compound; space group; case; functional; remark; result; experiment
ordered Mg0.25Cd0.75S0.5Te0.5(010) slab; Cm; 8.7 Å thick; hybrid DFT (HSE06); -; "nearest-neighbor distance averaged over all atoms 2.543 Å; distance between the top and bottom atomic planes of the slab 7.431 Å; shortest nearest-neighbor distance 2.381 Å"; -
MgY2Rh3; P-3m1; (10-10) surface, 4.0 Å film; hybrid DFT (HSE06); doubtful: it includes the strain energy of another functional's geometry; surface energy γ 1.56 J/m2; -
Sb2SeTe2; P-1; -; HSE06+D3; -; computed E_g (direct) 0.421 eV; Sb2SeTe2 (alloy, R-3m): band gap 0.42 eV (98 K, FTIR)
Ge5Te6; C2/m; Sb-on-Ge substitution (Sb_Ge) (site 1 of 3), 1 in every 15 substituted; DFT (r2SCAN); -; substitution energy -0.29 eV; -
PdSiTi(110) slab; Pnma; 4.8 Å thick; DFT (PBEsol); -; surface energy γ 2.22 J/m2; -
N5Ta3W2; Amm2; neutral vacant Ta site (Va_Ta) (site 3 of 3), 50-atom simulation cell; SOGGA; -; N(E) within ~0.4 eV of E_F 0.290 states/eV per atom; -
Al2NiSc(001) slab; Cmcm; 10.0 Å thick; DFT (r2SCAN); -; workfunction 4.02 eV; -
AgInSTe; I212121; Pb-on-In substitution (Pb_In), 1 in every 8 substituted; hybrid DFT (HSE06); doubtful: it includes the strain energy of another functional's geometry; substitution energy 1.41 eV; -
AgMo7; C2/m; Li-on-Ag substitution (Li_Ag), 1 in every 4 substituted; WC; doubtful: it includes the strain energy of another functional's geometry; substitution energy -0.47 eV; -
Hf2PdS6; P-1; -; DFT-LDA; doubtful: it includes the strain energy of another functional's geometry; ΔH_f -1.17 eV atom⁻¹; -
Ir3PtSi4Sr4; I-42m; -; optPBE-vdW; doubtful: it includes the strain energy of another functional's geometry; ΔH_f -0.71 eV atom⁻¹; -
orthorhombic dysprosium orthoaluminate; -; -; PBEsol+SOC; -; net magnetization 0.98 Bohr magnetons per atom; -
NpO2F2 (neptunyl difluoride); R-3m; 2D slab, thickness of 3 layers; LDA+U; -; largest on-site spin moment 1.133 μ_B; -
Cl3LiZn; C2/m; 2D slab, thickness of 2 layers; vdW-DF-cx; -; energy of cleavage 0.28 J/m2; -
CoPt4(110) slab; I4/m; 4.3 Å thick; DFT (r2SCAN); doubtful: it includes the strain energy of another functional's geometry; surface energy γ 2.25 J/m2; -
Hg3Zn2Te5; R3m; -; r2SCAN+D4; -; ΔH_f -0.31 eV atom⁻¹; -
AlO3V(100) slab; P21/m; 4.9 Å thick; PBEsol+U; not the ground state; conduction band minimum below the vacuum level 4.08 eV; -
TiNbCo2Pt2Al2; C222; -; MACE-MPA-0 (machine-learned potential); -; K_0 195 GPa; -
HgTi(110) slab; P4/mmm; 12.7 Å thick; DFT (r2SCAN); -; "nearest-neighbor distance averaged over all atoms 2.920 Å; distance between the top and bottom atomic planes of the slab 10.82 Å; shortest nearest-neighbor distance 2.874 Å"; -
ScAuAgGa; F-43m; -; hybrid DFT (HSE06); -; "N(E) within ~0.2 eV of E_F 0.283 states/eV per atom; mean carrier speed at the Fermi energy 7.853 10⁵ m/s"; -
Bi2Hg13Se9Te6; Cm; middle pair; rMS-RPBEl; doubtful: it includes the strain energy of another functional's geometry; E(pair) − E(isolated defects) 0.214 eV; -
ordered IrIn0.5Ga0.5(110) slab; P4/mmm; 8.4 Å thick; HSE12s+SOC; -; N(E) within ~0.2 eV of E_F 0.476 states/eV per atom; -
TaVCo; P4/nbm; -; DFT (PBEsol); -; cell volume per atom 13.7 Å^3/atom; -
Al5Ba4InSr; P-6m2; La-on-Ba substitution (La_Ba) (14-fold site), 1 in every 12 substituted; DFT (r2SCAN); -; "unit cell dimension a 6.027 Å; c-axis lattice parameter 11.05 Å; average bond length at the dopant site (14 nearest neighbors) 3.536 Å; relative variation of the volume per atom -1.920 %"; -